First-principles data

Within PBE, AlGa$_2$P$_3$ (space group #8) is found to have a calculated band gap of 1.46 eV. α2-AlTi$_3$ (-1.5% biaxial strain in the (0001) plane) was studied in r2SCAN, where its volume equals 16.2 Å³/atom. Experimentally, unstrained AlTi3 (P63/mmc) has a volume of 16.72 Å³/atom (300 K, diffraction).